Task: estimate the DFT-r2SCAN result for wurtzite gallium monophosphide.
Answer: lattice constant a 3.842 Å, lattice constant c 6.337 Å, density 4.128 g/cm³, mean distance to the nearest neighbour 2.358 Å and shortest distance between two atoms 2.358 Å
In the lab, GaP (F-43m) shows a density of 4.1297 g/cm³ (single crystal, 300 K). In the lab, GaP (P63mc) shows a = 3.839, c = 6.34 Å (nanostructure, powder X-ray diffraction).

Task: estimate the DFT-PBEsol result for TiMoN in C2/c.
Answer: lattice constant a 5.931 Å, lattice constant b 8.044 Å and lattice constant c 4.137 Å

Q: What does DFT-r2SCAN give for P substituting for Si (site 1 of 3) in NbSiC2 in P3m1 (1 in 9)?
A: The lattice constant a is 3.195 Å, the lattice constant c is 16.57 Å, the mean distance from the doped site to its 4 nearest neighbours is 1.843 Å and the change in volume per atom is -0.578 %.

Q: What does DFT-PBE give for 2H-germanium carbide?
A: The lattice constant a is 3.248 Å and the lattice constant c is 5.345 Å.

Task: estimate the DFT-PBEsol result for a Cl_{S} center (site 1 of 2) in CsAg3S2 in C2/m (doped with 12.5% chlorine).
Answer: lattice constant a 15.75 Å, lattice constant b 4.217 Å, lattice constant c 9.097 Å, mean distance from the doped site to its 4 nearest neighbours 2.922 Å and change in volume per atom 1.100 %

Task: estimate the DFT-PBE result for a 2D sheet of Bi2InSbTe6.
Answer: lattice constant a 4.367 Å, lattice constant b 7.537 Å and height between the outermost atoms 7.462 Å

Q: What does DFT-PBEsol give for a C_{N} center in Ti4BNS2 in P-3m1 (1 out of 4)?
A: The lattice constant a is 3.195 Å, the lattice constant c is 11.14 Å, the mean distance from the doped site to its 6 nearest neighbours is 2.133 Å and the change in volume per atom is 0.346 %.

Task: estimate the DFT-PBE result for orthorhombic zinc silicon nitride in Pna2_1.
Answer: lattice constant a 5.283 Å, lattice constant b 6.310 Å, lattice constant c 5.072 Å, density 4.772 g/cm³, mean distance to the nearest neighbour 1.828 Å and mean distance from Zn to its 4 nearest neighbours 2.067 Å
In experiments on it, a = 5.246, b = 6.28, c = 5.022 Å (powder XRD, on the paper's own axes).

Q: What does PBE+D3(BJ) give for TiSn2S3Se3 in P3m1?
A: The lattice constant a is 3.660 Å and the lattice constant c is 17.58 Å.

Q: What does DFT-r2SCAN give for Sb substituting for Ge (next to 4 Ge) in Si5Ge4Sn in Imm2 (1 in 20)?
A: The lattice constant a is 3.994 Å, the lattice constant b is 3.999 Å, the lattice constant c is 28.34 Å, the mean distance from the doped site to its 4 nearest neighbours is 2.632 Å and the change in volume per atom is 0.790 %.

Q: What does DFT-PBE give for Sb substituting for S (next to 3 Hg and 1 Zn) in HgZn5S3Se3 in P3m1 (1 in 9)?
A: The lattice constant a is 4.016 Å, the lattice constant c is 20.08 Å, the mean distance from the doped site to its 4 nearest neighbours is 2.675 Å and the change in volume per atom is 1.794 %.

Task: estimate the DFT-PBE result for a Te_{Sb} center (site 1 of 2) in Al5PAs2Sb2 in Cm (1 out of 6).
Answer: lattice constant a 13.73 Å, lattice constant b 4.163 Å, lattice constant c 10.19 Å, mean distance from the doped site to its 4 nearest neighbours 2.747 Å and change in volume per atom 0.048 %

Q: What does DFT-PBEsol give for Fe2CoNi2 in I4mm?
A: The lattice constant a is 2.457 Å, the lattice constant c is 17.77 Å, the density is 8.916 g/cm³, the mean distance to the nearest neighbour is 2.452 Å and the shortest distance between two atoms is 2.445 Å.

Task: estimate the DFT-r2SCAN result for Sr3As2O8 in R-3m.
Answer: lattice constant a 5.588 Å and lattice constant c 20.07 Å

Q: What does DFT-PBE give for CdZnO2 in P3m1?
A: The lattice constant a is 3.443 Å and the lattice constant c is 5.702 Å.

Q: What does DFT-PBE give for Cu2InGaO4 in Pnnm?
A: The lattice constant a is 5.548 Å, the lattice constant b is 11.60 Å and the lattice constant c is 3.186 Å.

Q: What does DFT-PBE give for a Zn_{Ga} center (site 1 of 2) in InGaAs2 in Amm2 (1 out of 8)?
A: The lattice constant a is 4.190 Å, the lattice constant b is 16.87 Å, the lattice constant c is 11.97 Å, the mean distance from the doped site to its 4 nearest neighbours is 2.486 Å and the change in volume per atom is -0.425 %.

Q: What does DFT-r2SCAN give for a Cd_{Cu} center in AgCu in P4/nmm (doped with 12.5% cadmium)?
A: The lattice constant a is 2.883 Å, the lattice constant c is 7.199 Å, the mean distance from the doped site to its 12 nearest neighbours is 2.786 Å and the change in volume per atom is 3.834 %.

Q: What does DFT-PBEsol give for a slab cut parallel to the (010) plane of SrCaH4 (thickness ≈ 14 Å, indices referred to the ordered cell)?
A: The lattice constant a is 3.676 Å, the lattice constant b is 6.023 Å and the height between the outermost atoms is 12.37 Å.

Task: estimate the DFT-r2SCAN result for an O_{N} center (site 2 of 3) in GaAl5N6 in P31m (1 out of 18).
Answer: lattice constant a 5.389 Å, lattice constant c 5.089 Å, mean distance from the doped site to its 4 nearest neighbours 2.025 Å and change in volume per atom 1.017 %

Q: What does DFT-r2SCAN give for O substituting for N (next to 6 W) in W3MoN4 in P-6m2 (1 in 12)?
A: The lattice constant a is 5.715 Å, the lattice constant c is 2.921 Å, the mean distance from the doped site to its 6 nearest neighbours is 2.317 Å and the change in volume per atom is 0.957 %.

Q: What does DFT-PBEsol give for Na3AsSe4 in P-42_1c?
A: The lattice constant a is 7.283 Å, the lattice constant c is 7.305 Å, the density is 3.941 g/cm³, the mean distance to the nearest neighbour is 2.583 Å and the mean distance from As to its 4 nearest neighbours is 2.347 Å.

Task: estimate the DFT-r2SCAN result for Ge substituting for Al (site 1 of 2) in In4Al2As5Sb in P1 (1 in 4).
Answer: lattice constant a 4.311 Å, lattice constant b 7.416 Å, lattice constant c 11.29 Å, mean distance from the doped site to its 4 nearest neighbours 2.595 Å and change in volume per atom 1.219 %

Q: What does DFT-PBEsol give for PtGa4 in Ccce?
A: The lattice constant a is 5.473 Å, the lattice constant b is 11.55 Å, the lattice constant c is 5.545 Å, the density is 8.979 g/cm³, the mean distance to the nearest neighbour is 2.571 Å and the mean distance from Pt to its 8 nearest neighbours is 2.580 Å.

Q: What does DFT-PBEsol give for Se substituting for Te in rock-salt SnTe in Fm-3m (1 in 16)?
A: The lattice constant a is 6.272 Å, the mean distance from the doped site to its 6 nearest neighbours is 3.052 Å and the change in volume per atom is -0.931 %.

Q: What does DFT-PBE give for a N_{C} center (site 3 of 5) in SnSi4C5 in R3m (doped with 6.67% nitrogen)?
A: The lattice constant a is 3.193 Å, the lattice constant c is 39.27 Å, the mean distance from the doped site to its 4 nearest neighbours is 1.960 Å and the change in volume per atom is -0.433 %.

Q: What does DFT-PBEsol give for BaMg2Pb2 in P4/nmm?
A: The lattice constant a is 4.936 Å, the lattice constant c is 12.23 Å, the density is 6.692 g/cm³, the mean distance to the nearest neighbour is 3.065 Å and the mean distance from Pb to its 4 nearest neighbours is 2.949 Å.
When BaMg2Pb2 (P4/nmm) is measured, a = 5, c = 12.11 Å (CaBe2Ge2 type, X-ray diffraction) and the density is 6.5 g/cm³ (CaBe2Ge2 type, measured density).

Q: What does DFT-PBE give for stishovite (silicon(IV) oxide)?
A: The lattice constant a is 4.227 Å, the lattice constant c is 2.689 Å, the density is 4.152 g/cm³, the mean distance to the nearest neighbour is 1.772 Å and the shortest distance between two atoms is 1.772 Å.
In experiments on it, a = 4.178 Å (stishovite, 296 K, X-ray diffraction) and the density is 4.28 g/cm³ (stishovite, ambient conditions).

Q: What does DFT-r2SCAN give for a Ga_{Si} center in Ti2Pt2GeSi in Pmn2_1 (1 out of 4)?
A: The lattice constant a is 3.847 Å, the lattice constant b is 6.388 Å, the lattice constant c is 7.471 Å, the mean distance from the doped site to its 9 nearest neighbours is 2.632 Å and the change in volume per atom is 0.670 %.

Q: What does DFT-r2SCAN give for a P_{Ge} center (next to 4 Si) in Sn2Si3Ge5 in Imm2 (doped with 20% phosphorus)?
A: The lattice constant a is 4.256 Å, the lattice constant b is 20.13 Å, the lattice constant c is 5.431 Å, the mean distance from the doped site to its 4 nearest neighbours is 2.326 Å and the change in volume per atom is -3.031 %.

Task: estimate the DFT-PBE result for HgZn2S2Se in P3m1.
Answer: lattice constant a 4.002 Å and lattice constant c 20.24 Å

Task: estimate the DFT-PBE result for a Bi_{Si} center in EuGe2-type calcium disilicide (1 out of 18).
Answer: lattice constant a 3.955 Å, lattice constant c 4.954 Å, mean distance from the doped site to its 3 nearest neighbours 2.707 Å and change in volume per atom 3.684 %